| Compound | Space group | Method | Theoretical electronic band gap [eV] | observed |
|---|---|---|---|---|
| bismuth cobalt oxide BiCo$_2$O$_6$ | P$\bar{3}$1m, trigonal | HSE06 | 0.71 | - |
| thallium mercury sulfide Tl$_2$Hg$_3$S$_4$ | C2/c, monoclinic | r2SCAN+rVV10 | 1.78 | optical gap 2.05 eV (at an unstated temperature) |
| Ag$_2$In$_2$TeS$_3$ | C2, monoclinic | HSE06 | 1.30 | - |
| Cd2TeSe | P-4m2 | DD-r2SCANH with spin-orbit coupling | 1.43 | - |